Within HSE12s, Pb$_{7}$S$_{2}$Se$_{3}$Te$_{2}$ (R3m) is found to have a calculated bandgap energy of 1.08 eV. Within HISS, orthorhombic ZnSiN2 (Pna21) (+1% biaxial strain in the (001) plane, other dimensions held) is found to have a calculated bandgap energy of 5.58 eV. In$_{2}$Cu$_{5}$Au (I4/mmm) was studied in HSE, where its calculated bandgap energy equals 0.00 eV. Within B3PW91, AgAlSe2 (P3m1) (-1.5% biaxial strain in the (0001) plane, other dimensions held) is found to have a calculated bandgap energy of 2.12 eV. Experiment gives unstrained AgAlSe2 (chalcopyrite, I-42d) a band gap of 2.55 eV. wurtzite CdTe was studied in optB86b-vdW, where its calculated bandgap energy equals 0.59 eV. Measurements on CdTe (P63mc) find a band gap of 1.47 eV (film, UV-Vis absorption). Within HSE, Y2Zr2O7 (C2/m) is found to have a calculated bandgap energy of 5.98 eV. Within HSE, Ti$_{2}$Lu$_{2}$O$_{7}$ (C2/m) is found to have a calculated bandgap energy of 5.55 eV. Within r²SCAN, Mg2Pb3S5 (R-3m) is found to have a calculated bandgap energy of 0.53 eV.